At the HSE06 level, the tetragonal MoNi8(100) surface (space group I4/mmm) (thickness t = 7.4 Å) shows a calculated band gap of 0.0 eV.

At the HSE06 level, the D022 MoNi3(100) surface (thickness t = 5.3 Å) shows a calculated band gap of 0.0 eV.

According to HSE06, orthorhombic Ca2SiS4 (space group Fddd) has a calculated band gap of 3.7 eV.

According to HSE06, the (110) surface of Ru2CoNi2Al5 (space group P4mm) (6.2 Å film) has a calculated band gap of 0.0 eV.

According to LDA, monoclinic Sc6Zr3SO2 (space group C2/m) has a calculated band gap of 0.0 eV.

According to HSEsol, the tetragonal CaSn2S3(110) surface (space group I4/mmm) (thickness t = 5.7 Å) has a calculated band gap of 2.2 eV.

At the r2SCAN level, orthorhombic WSSe (space group Pnma) shows a calculated band gap of 1.1 eV. When WSSe (P3m1) is measured, the optical gap is 1.89 eV (film, 1 layer, 4 K, reflectance contrast and photoluminescence).

At the PBEsol level, monoclinic ordered Ba0.5Ca0.5AuBi (space group C2/m) shows a calculated band gap of 0.0 eV.